compound & space group & system & method & cell volume per atom [A^3/atom] & experiment \\
\hline
TeMoO$_6$ & P4/mbm, tetragonal & - & r²SCAN & 13 & - \\
Sc$_3$TiN$_4$ & Pm-3m, cubic & +3% uniaxial strain parallel to [111] & SevenNet-0 (machine-learned potential) & 11 & - \\
beta-silver(I) telluride & P2$_1$/c, monoclinic & +0.8% (010) biaxial strain & PET-OMat-S (machine-learned potential) & 24 & unstrained Ag2Te (P21/c): volume 22.56 Å³/atom (297 K, diffraction) \\
Ga$_2$Al$_2$SiO$_8$ & Cm, monoclinic & - & MACE-MPA-0+D3(BJ) (machine-learned potential) & 10 & - \\
ordered GeS$_{0.25}$Se$_{0.5}$Te$_{0.25}$ & Pm, monoclinic & - & rev-vdW-DF2 & 24 & - \\
hexagonal nickel monosulfide & - & -1.5% uniaxial strain parallel to [1-100] & DFT-LDA & 12 & unstrained NiS (P63/mmc): volume 13.60 Å³/atom (diffraction) \\
monoclinic InGaAl4N6 & Cm, monoclinic & - & GGA-PBE & 12 & - \\
calcium hexaboride & Pm-3m, cubic & +0.8% (110) biaxial strain & GGA-PBE & 10 & unstrained CaB6 (Pm-3m): volume 10.17 Å³/atom (diffraction) \\
aluminum & - & - & r²SCAN & 16 & volume 16.60 Å³/atom (diffraction) \\
tetragonal stannous oxide & - & +0.8% (001) biaxial strain & PBE+D3(BJ) & 18 & unstrained SnO (P4/nmm): volume 17.48 Å³/atom (diffraction) \\
Laves phase KBi$_2$ & - & - & LAK & 39 & - \\
RuCoNiGe$_6$ & P3m1, trigonal & - & GGA-PBE & 16 & - \\